Computed values

Within r2SCAN + spin-orbit coupling, intermetallic MgMn₂Au₉ (P4/mmm) is found to have a MAE per unit volume of 0.037 MJ/m³ and a magneto-crystalline anisotropy energy E_MCA of 0.024 meV per magnetic atom.

intermetallic ScMg₅Pd₂ (Immm) was studied in r2SCAN, where its enthalpy of formation equals -0.34 eV/atom.

intermetallic Ba₂ZnSn₃ (Pmm2) was studied in r2SCAN, where its ε_2^inter(0.5 eV) equals 32, its ε_2^inter(0.75 eV) equals 16, its ε_2^inter(1 eV) equals 16, its ε_2^inter(1.25 eV) equals 13, its ε_2^inter(1.5 eV) equals 15 and its ε_2^inter(2 eV) equals 19.

CsNdNb2O7 (P4/mmm) was studied in r2SCAN, where its average Cs Bader charge equals 0.90 e, its average Nd Bader charge equals 2.27 e, its average Nb Bader charge equals 2.85 e and its average O Bader charge equals -1.27 e.

As measured, ZrO2 (P21/c) has a volume of 11.73 Å³/atom (298 K, diffraction). anatase-type zirconium dioxide was studied in r2SCAN, where its volume per atom equals 14.4 Å3/atom.

Within r2SCAN, lithium lanthanum ruthenium hydride (LiLaRuH₆) (P3m1) is found to have an enthalpy of formation of -0.54 eV/atom.

Within r2SCAN, hcp technetium is found to have a Tc 4d partial density of states at the Fermi level per eV per Tc atom of 0.80.

Within r2SCAN, Li5Rh3O8 (P-1) is found to have a magnetic polarization J of 0.16 T.